Calculated properties

Task: estimate the GGA-PBE result for ordered Sn$_{0.5}$Si$_{0.5}$O$_{2}$ (space group R$\bar{3}$m, No. 166) (remark: doubtful).
Answer: ΔE$_{f}$ -1.84 eV per atom

Q: What does GGA-PBEsol give for Ag1 Cu2 In1 (space group P3m1, No. 156)?
A: The ΔE$_{f}$ is 0.19 eV per atom.

Q: What does WC give for Ge1 Hf1 O4 (space group P4/mmm, No. 123)?
A: The ΔE$_{f}$ is -2.19 eV per atom.

Task: estimate the r²SCAN result for Co2 Cu1 Fe1 Ni4 (space group Pmm2, No. 25) (remark: doubtful: it includes the strain energy of another functional's geometry).
Answer: ΔE$_{f}$ -0.02 eV per atom

Task: estimate the r²SCAN result for PtCoO2 (space group R-3m).
Answer: ΔE$_{f}$ -1.09 eV per atom

Task: estimate the GGA-PBEsol result for ordered CuTa$_{0.5}$Nb$_{0.5}$O$_{3}$ (space group R$\bar{3}$, No. 148).
Answer: ΔE$_{f}$ -2.04 eV per atom

Experimentally, Hg1 Te1 (F-43m) has a formation enthalpy of -7.6 kcal/mol (298 K).
Task: estimate the GGA-PBEsol result for Hg1 Te1 (space group F$\bar{4}$3m, No. 216).
Answer: ΔE$_{f}$ -0.15 eV per atom

Task: estimate the PBE+U result for Ag1 Fe1 O4 Ta1 (space group P4$_{3}$22, No. 95).
Answer: ΔE$_{f}$ -2.13 eV per atom

Task: estimate the GGA-PBE result for Nb1 O8 Ti2 W1 (space group Immm, No. 71) (remark: doubtful: it includes the strain energy of another functional's geometry).
Answer: ΔE$_{f}$ -2.58 eV per atom

Q: What does PBE+D3(BJ) give for ordered W$_{0.5}$Mo$_{0.5}$SeS (space group P$\bar{6}$m2, No. 187)?
A: The ΔE$_{f}$ is -0.78 eV per atom.

Q: What does rev-vdW-DF2 give for Mo3ReS8 (space group P-6m2) (remark: doubtful: it includes the strain energy of another functional's geometry)?
A: The ΔE$_{f}$ is -0.88 eV per atom.

Q: What does PBE+U give for F18 Ni2 Sr2 Zn5 (space group P$\bar{1}$, No. 2)?
A: The ΔE$_{f}$ is -2.88 eV per atom.

Q: What does GGA-PBEsol give for Ge7 Si5 Sn2 (space group Imm2, No. 44) (43% unlike-species pairs, Imm2 ordering)?
A: The ΔE$_{f}$ is 0.05 eV per atom.

As measured, CaGa2 (P63/mmc) has a formation enthalpy of -116 kJ/mol (give or take 0.05, at 298 K, by liquid-gallium solution calorimetry).
Q: What does r²SCAN give for CaGa2 (space group Fd-3m)?
A: The ΔE$_{f}$ is -0.48 eV per atom.

Task: estimate the GGA-PBE result for MoTaS4 (space group P-6m2) (remark: doubtful: it includes the strain energy of another functional's geometry).
Answer: ΔE$_{f}$ -1.10 eV per atom

Q: What does PET-OMat-S (machine-learned potential) give for Ga4PN3 (space group P-43m)?
A: The ΔE$_{f}$ is -0.29 eV per atom.

Q: What does PET-OMAD-S+D3(BJ) (machine-learned potential) give for PtSn2Nb2S10 (space group Cm)?
A: The ΔE$_{f}$ is -0.74 eV per atom.

Task: estimate the TPSS result for Cd4SnS3Te2 (space group I4mm) (remark: doubtful: it includes the strain energy of another functional's geometry).
Answer: ΔE$_{f}$ -0.37 eV per atom

Task: estimate the r²SCAN result for AlGaP2 (space group Ima2) (remark: doubtful: it includes the strain energy of another functional's geometry).
Answer: ΔE$_{f}$ -0.63 eV per atom

Q: What does DFT-LDA give for HfZrAl (space group Ima2)?
A: The ΔE$_{f}$ is -0.28 eV per atom.

When O4 Ta1 Y1 (M' monoclinic, P2/c) is measured, the formation enthalpy is -2067 kJ/mol, or -3.571 eV/atom (powder, 298 K, oxide melt solution calorimetry with literature oxide enthalpies).
Q: What does GGA-PBE give for O4 Ta1 Y1 (space group P$\bar{4}$m2, No. 115)?
A: The ΔE$_{f}$ is -3.07 eV per atom.

Task: estimate the GGA-PBEsol result for ordered CsSn$_{0.5}$Ge$_{0.5}$Cl$_{3}$ (space group Pm, No. 6).
Answer: ΔE$_{f}$ -1.45 eV per atom

Task: estimate the GGA-PBEsol result for Sn2HfSiO8 (space group C2) (remark: doubtful: it includes the strain energy of another functional's geometry).
Answer: ΔE$_{f}$ -2.12 eV per atom

Task: estimate the r2SCAN+rVV10 result for ordered Ba$_{0.5}$Sr$_{0.5}$TiO$_{3}$ (space group P4mm, No. 99).
Answer: ΔE$_{f}$ -3.55 eV per atom